First-principles data

Q: What does r²SCAN give for substitutional In on the Pb site in HgPb$_{2}$Sr$_{4}$ [R$\bar{3}$m, #166] (substituted fraction x = 1/8)?
A: The largest atomic spin magnetic moment is 0.260 Bohr magnetons.

Task: estimate the PBEsol result for MgLa2MnO6 [R-3].
Answer: largest atomic spin magnetic moment 2.464 Bohr magnetons

Task: estimate the r²SCAN result for MnGa2S4 [I-4].
Answer: largest atomic spin magnetic moment 4.364 Bohr magnetons

Task: estimate the PBEsol result for the (0001) facet of MnN$_{3}$Sr$_{3}$ [P6$_{3}$/m, #176] (7.8 Å thick layer).
Answer: largest atomic spin magnetic moment 1.058 Bohr magnetons

Task: estimate the r²SCAN result for Br$_{5}$K$_{2}$Ni [I4mm, #107].
Answer: largest atomic spin magnetic moment 0.926 Bohr magnetons

Task: estimate the r²SCAN result for O$_{4}$Rb$_{4}$Rh [C2/m, #12].
Answer: largest atomic spin magnetic moment 1.632 Bohr magnetons and median energy of optical transitions 5.880 eV

Task: estimate the HSE06 result for the (100) facet of Ge$_{3}$Ni$_{2}$O$_{8}$ [C2/m, #12] (14.1 Å thick layer).
Answer: largest atomic spin magnetic moment 1.743 Bohr magnetons

Q: What does r²SCAN give for F$_{5}$Li$_{2}$Mn [P$\bar{1}$, #2]?
A: The largest atomic spin magnetic moment is 3.427 Bohr magnetons.

Q: What does r²SCAN give for substitutional Se on the P site in ClKMoO$_{5}$P [P4/nmm, #129] (substituted fraction x = 1/4) (remark: doubtful: the result may have an error that comes from the set-up or the analysis)?
A: The largest atomic spin magnetic moment is 0.494 Bohr magnetons.

Q: What does HSE06+D3(BJ) give for a neutral native C interstitial in CuN$_{3}$C$_{3}$H$_{4}$Cl [P$\bar{1}$, #2] (supercell of 24 atoms) (remark: doubtful: differences from other cells or methods may come from unequal k-meshes, smearings or other settings)?
A: The largest atomic spin magnetic moment is 0.809 Bohr magnetons.

Task: estimate the HSE03 result for the (010) facet of cotunnite-type Cl$_{2}$Eu (6.6 Å thick layer).
Answer: largest atomic spin magnetic moment 6.932 Bohr magnetons

Q: What does HSE06 give for substitutional Ag on the Pt site (next to 8 Ni and 4 Pt) in Co$_{2}$Ni$_{5}$Pt$_{5}$ [C2/m, #12] (substituted fraction x = 1/15)?
A: The largest atomic spin magnetic moment is 2.404 Bohr magnetons.

Q: What does LDA give for a neutral Zr-on-Pd antisite in Zr2PdS4 [I41/amd] (28-atom cell)?
A: The largest atomic spin magnetic moment is 0.001 Bohr magnetons.

Q: What does r2SCAN+rVV10 give for Co$_{2}$Ge$_{3}$O$_{8}$ [C2/m, #12]?
A: The largest atomic spin magnetic moment is 2.599 Bohr magnetons.

Task: estimate the PBEsol result for the (11$\bar{2}$0) facet of BaFeIO$_{6}$ [P312, #149] (7.9 Å thick layer) (remark: not the ground state; doubtful: the cells may be in different spin or electronic states, so their differences needn't come from the stated change).
Answer: largest atomic spin magnetic moment 2.281 Bohr magnetons

Task: estimate the r²SCAN result for substitutional Hf on the Sc site in MoO$_{6}$Sc$_{3}$ [R$\bar{3}$, #148] (substituted fraction x = 1/12).
Answer: largest atomic spin magnetic moment 1.887 Bohr magnetons

Q: What does r²SCAN give for AsGdOZn [P4/nmm, #129]?
A: The largest atomic spin magnetic moment is 6.916 Bohr magnetons.

Q: What does r²SCAN give for a neutral native Y interstitial in BaO$_{4}$Y$_{2}$ [Fd$\bar{3}$m, #227] (supercell of 28 atoms)?
A: The largest atomic spin magnetic moment is 0.085 Bohr magnetons.

Q: What does HISS give for the (110) facet of LiO$_{6}$Si$_{2}$V [C2/c, #15] (12.5 Å thick layer)?
A: The largest atomic spin magnetic moment is 1.623 Bohr magnetons.

Q: What does r2SCAN+rVV10 give for MgLa2CoO6 [R-3]?
A: The largest atomic spin magnetic moment is 0.848 Bohr magnetons.

Q: What does r²SCAN give for Cu substituting for Li (site 2 of 2) in hexagonal LiO [P63/mmc] (1 in 16)?
A: The largest atomic spin magnetic moment is 0.198 Bohr magnetons.

Q: What does PBEsol+U give for the (10$\bar{1}$0) facet of F$_{6}$GeK$_{2}$Mn [R$\bar{3}$, #148] (3.5 Å thick layer)?
A: The largest atomic spin magnetic moment is 4.663 Bohr magnetons.

Q: What does BLYP give for the (11$\bar{2}$0) facet of AlCoLa$_{2}$O$_{6}$ [R$\bar{3}$, #148] (5.4 Å thick layer)?
A: The largest atomic spin magnetic moment is 1.590 Bohr magnetons.

Q: What does r²SCAN give for Rb2NaCrCl6 [Fm-3m]?
A: The largest atomic spin magnetic moment is 2.907 Bohr magnetons.

Q: What does mTASK give for substitutional Ga on the Fe site in Ba$_{3}$FeO$_{4}$ [R$\bar{3}$c, #167] (substituted fraction x = 1/4)?
A: The largest atomic spin magnetic moment is 3.570 Bohr magnetons.

Task: estimate the r²SCAN result for the (110) surface of Co2CuAl3 [P4/mmm] (6.0 Å film) (remark: doubtful).
Answer: largest atomic spin magnetic moment 1.261 Bohr magnetons

Task: estimate the r²SCAN result for CoO$_{6}$RuSr [P312, #149].
Answer: largest atomic spin magnetic moment 1.146 Bohr magnetons

Task: estimate the PBEsol result for AsBiCeLi$_{3}$ [C2/m, #12].
Answer: largest atomic spin magnetic moment 0.869 Bohr magnetons and ΔE$_{mix}$ vs. P$\bar{3}$m1 Li$_{3}$CeAs$_{2}$ and P$\bar{3}$m1 Li$_{3}$CeBi$_{2}$ 18.75 meV per atom

Task: estimate the HSE12s result for a (100) film of Ca2CuFeO3S (about 8 Å thick, with Co for the outermost Fe).
Answer: largest atomic spin magnetic moment 4.113 Bohr magnetons

Task: estimate the r2SCAN+rVV10 result for CaFeOSe [Pnma].
Answer: largest atomic spin magnetic moment 3.174 Bohr magnetons
In the lab, CaFeOSe (Cmc21) shows an ordered moment of 3.52 μB (for Fe, 5 K, powder neutron diffraction).

Task: estimate the r2SCAN+D4 result for substitutional Hg on the In site in delafossite AgInO$_{2}$ [R$\bar{3}$m, #166] (substituted fraction x = 1/7).
Answer: largest atomic spin magnetic moment 0.060 Bohr magnetons

Task: estimate the HSEsol result for the (11$\bar{2}$0) facet of F$_{6}$LiRbRu [P312, #149] (10.6 Å thick layer) (remark: doubtful).
Answer: largest atomic spin magnetic moment 3.056 Bohr magnetons